First-principles data

According to revPBE, dhcp Al [#194] (ε_biax = +1% in the (0001) plane) has a frequency of the lowest Γ-point optical mode (negative values denote imaginary frequencies) of 78.43 1/cm.
At the GFN1-xTB (tight binding) level, GeSi5C6 [P31m] (+1% biaxial strain in the (10-10) plane, other dimensions held) shows a hole effective mass mh* harmonically averaged over directions of 0.980 m0, an energy difference ΔE with respect to the unstrained lattice of 3.458 meV per atom and an average in-plane stress (tensile positive) of 4.749 GPa.
According to AM05, In2GaBAs4 [I-4] (+1% biaxial strain in the (100) plane) has a hole effective mass mh* harmonically averaged over directions of 0.083 m0.
At the DFT-HSE06 level, a two-dimensional crystal of MoS2 (-1.5% uniaxial strain along the shortest lattice vector) shows a computed direct gap Eg,dir of 2.239 eV.
At the DFT-PBE level, a two-dimensional crystal of ordered In0.75Ga0.25Te (in-plane strain: +1.5%, biaxial) shows a mean distance to the closest neighbouring atom of 2.770 angstrom, a thickness d from the bottommost to the topmost atom of 5.494 angstrom, a minimum first-shell distance around In of 2.664 angstrom and a longest In–neighbour distance in the first coordination sphere of 2.914 angstrom.
According to vdW-DF-C09, monoclinic BiSbTe4 [#12] has a formation energy of -0.07 eV per atom.
According to DFT (LDA), hexagonal Al3Ta3N8 [#174] (under an applied pressure of 5 GPa) has a unit-cell parameter a of 8.148 angstrom, a unit-cell parameter c of 3.232 angstrom, a mass density of 6.577 g/cm3, a mean distance to the closest neighbouring atom of 1.851 angstrom, a minimum first-shell distance around Ta of 1.868 angstrom and a longest Ta–neighbour distance in the first coordination sphere of 1.966 angstrom.
According to PET-OMAD-S (machine-learned potential), rhombohedral TaSi4C5 [#160] has a volume of 11.1 Å3/atom.
According to DFT-PBEsol, trigonal VSnS2Se2 [#156] (ε_biax = +2% in the (0001) plane) has a net spin moment of 0.17 μ_B/atom.
At the DFT-r2SCAN level, Cs2PtI6 [Fm-3m] (+1.2% biaxial strain in the (001) plane) shows a mass density of 5.184 g/cm3, a mean distance to the closest neighbouring atom of 3.011 angstrom, a minimum first-shell distance around Cs of 4.096 angstrom, a longest Cs–neighbour distance in the first coordination sphere of 4.142 angstrom and a relative change in the (001) interplanar spacing of -1.225 %.
According to DFT-PBE, rhombohedral Pb5Zr3Ti2O15 [#160] (ε_biax = -1.2% in the (0001) plane) has a hole effective mass mh* harmonically averaged over directions of 0.776 m0, an energy difference ΔE with respect to the unstrained lattice of 3.642 meV per atom and an average in-plane stress (tensile positive) of -3.202 GPa.
At the DFT-PBE level, tetragonal Ni4MnC2Si [#140] shows a net spin moment of 0.39 μ_B/atom.
According to DFT-PBE, cubic Bi3ZnN [#221] has a mass density of 9.605 g/cm3, a mean distance to the closest neighbouring atom of 2.686 angstrom, a unit-cell parameter a of 4.961 angstrom and a mean bond length between the Bi site and its 2 nearest neighbours of 2.481 angstrom.
According to DFT-r2SCAN, beta-LiAlH4 has a volume of 8.8 Å3/atom. Measurements on LiAlH4 (P21/c) find a volume of 11.47 Å³/atom (diffraction).
According to vdW-DF2, rhombohedral KNaNb2O6 [#146] has an effective mass of electrons of 0.79 m0.
According to DFT-PBE, monoclinic ordered Hg0.5Zn0.5S [#3] (under uniaxial strain of +2.4% in the [001] direction, other dimensions fixed) has an effective mass of electrons of 0.12 m0.
According to HSE06@PBE, orthorhombic Al4GeSiS10 [#31] (ε_biax = +1.6% in the (001) plane) has a computed direct gap Eg,dir of 2.996 eV.
According to DFT-r2SCAN, tetragonal Ce2GaSb4As [#107] (ε_biax = -3.6% in the (001) plane) has a computed energy band gap of 0.00 eV.
At the DFT-PBE level, trigonal K4SbVO6 [#143] shows a formation energy of -1.69 eV per atom.
According to optB88-vdW, hexagonal TiSnS4 [#187] has an average DOS within approximately ±0.2 eV of the Fermi level of 0.527 states/eV per atom.
According to SevenNet-l3i5 (machine-learned potential), M'-LuTaO4 [P2/c] has a volume of 12.6 Å3/atom. When it is measured, the volume is 11.92 Å³/atom (diffraction).
At the DFT-PBEsol level, trigonal Ba2HfTiSe6 [#164] (+1% uniaxial deformation along [0001]) shows a mean strain normal to the load axis of -0.146 %.
At the DFT-PBE level, a sheet of Zr2SSe2Te shows a WF of 5.07 eV.
At the rSCAN level, NbTi [Pm-3m] shows an average DOS within approximately ±0.2 eV of the Fermi level of 1.955 states/eV per atom and an avg. Fermi velocity vF of 3.923 10⁵ m/s.